According to LDA (VWN), ZrSiC2 (P3m1) (at 5 GPa) has a theoretical smallest direct gap of 0.767 eV.
According to HSE06, marcasite-type OsSb<sub>2</sub> has a theoretical smallest direct gap of 1.407 eV.
At the DD-RSH-CAM level, HgTl<sub>2</sub>SiSe<sub>4</sub> (I-42m) (+2.4% [110]/[001] shear strain) shows a theoretical smallest direct gap of 1.675 eV.
At the TASK level, Ca<sub>3</sub>S<sub>2</sub>Te (P-3m1) shows a theoretical smallest direct gap of 3.269 eV.
According to DD-PBE0, SrCaSTe (R3m) has a theoretical smallest direct gap of 3.486 eV.
At the DD-PBE0 level, AlInSc<sub>2</sub>N<sub>4</sub> (P3m1) (fixed Sc<sub>2</sub>GaAlN<sub>4</sub> cell) shows a theoretical smallest direct gap of 3.347 eV.
According to HSEsol, AlB4N5 (Imm2) (+2% biaxial strain in the (001) plane, other dimensions held) has a theoretical smallest direct gap of 4.547 eV.
According to PBE0, InZn<sub>3</sub>ScO<sub>6</sub> (R3m) has a theoretical smallest direct gap of 3.741 eV.
In experiments on unstrained GaInP2 (CuPt-ordered, R3m), the band gap is 1.8 eV (298 K, approximate, spontaneously ordered sample). At the BEEF-vdW level, CuPt-type GaInP<sub>2</sub> ((10-10) in-plane biaxial strain of +3%) shows a theoretical smallest direct gap of 0.171 eV.
According to HSE06, WTa<sub>2</sub>HfO<sub>10</sub> (P4mm) has a theoretical smallest direct gap of 3.265 eV.
At the M11 level, SnCa<sub>2</sub>Se<sub>3</sub> (P-3m1) (fixed Ca<sub>2</sub>SnS<sub>3</sub> cell) shows a theoretical smallest direct gap of 5.767 eV.
In experiments on BN (hexagonal layered, P63/mmc), the smallest direct gap is 6.36 eV (film, 300 K, photocurrent excitation spectroscopy). According to r²SCAN+rVV10, BN (Fmm2) (external pressure of 2 GPa) has a theoretical smallest direct gap of 5.182 eV.
According to HSE06, SnSi<sub>3</sub>Ge<sub>4</sub> (R3m) has a theoretical smallest direct gap of 0.452 eV.
At the PBEsol level, CdMgSe<sub>2</sub> (P-4m2) (fixed MgCdS<sub>2</sub> cell) shows a theoretical smallest direct gap of 1.804 eV.
According to r²SCANh, AlGaInN<sub>3</sub> (P6<sub>3</sub>mc) has a theoretical smallest direct gap of 2.005 eV.
According to r2SCAN, Bi<sub>2</sub>Ba<sub>2</sub>O<sub>2</sub>Te<sub>3</sub> (C2/m) (fixed Ba<sub>2</sub>Bi<sub>2</sub>O<sub>2</sub>Se<sub>3</sub> cell) has a theoretical smallest direct gap of 1.521 eV.
At the evGW0@r²SCAN level, tetragonal TiPbO<sub>3</sub> (P4mm) (+2% [100] uniaxial strain) shows a theoretical smallest direct gap of 3.928 eV.
According to B3PW91, Ag<sub>3</sub>ScAs<sub>2</sub>O<sub>8</sub> (C2/m) (+3% [010] uniaxial strain, lateral dimensions fixed) has a theoretical smallest direct gap of 3.159 eV.
At the DD-PBE0 level, ScBiSbInO<sub>6</sub> (R3) (external pressure of 4 GPa) shows a theoretical smallest direct gap of 4.370 eV.
At the DD-RSH-CAM level, NbHfAlO<sub>6</sub> (P-31c) shows a theoretical smallest direct gap of 5.347 eV.
At the HSE06+D3(BJ) level, H<sub>3</sub>BOF<sub>4</sub> (P-1) (external pressure of 6 GPa) shows a theoretical smallest direct gap of 10.99 eV.
When MgZn2O3 (alloy, P63mc) is measured, the band gap is 3.99 eV (film, optical transmission). According to r²SCAN-L, MgZn2O3 (I4/mmm) (+1.5% biaxial strain in the (001) plane) has a theoretical smallest direct gap of 2.835 eV.
According to DD-PBE0, BaS2 (Immm) (+3.6% biaxial strain in the (010) plane) has a theoretical smallest direct gap of 2.886 eV.
According to r2SCAN, Sn<sub>2</sub>Pb<sub>2</sub>SSe<sub>3</sub> (Pmm2) (remark: doubtful: the gap is so narrow that the bands may be crossed or inverted) has a theoretical smallest direct gap of 0.131 eV.